Simulation summary

Crystal & System & expt. & Functional & Lowest optical phonon at the zone centre (negative if imaginary) [cm⁻¹] & Mean lattice thermal conductivity at 300 K [W/(m K)] & Lattice thermal conductivity across the c axis at 300 K [W/(m K)] & Lattice thermal conductivity along the c axis at 300 K [W/(m K)] & Mean lattice thermal conductivity at 300 K with a single isotope of each element [W/(m K)] \\
\hline
β-N4Si3 & under biaxial strain of +1% in the (0001) plane & unstrained N4Si3 (P63/m): thermal conductivity 30 W/(m K) (ceramic, hot-pressed, average of commercial grades), thermal conductivity 69 W/(m K) (in the basal plane, 300 K); unstrained N4Si3 (β, P63/m): thermal conductivity 180 W/(m K) (along c, individual grain in sintered ceramic, thermoreflectance microscopy) & PBEsol & 180.2 & 164.9 & 115.9 & 262.7 & 172.3 \\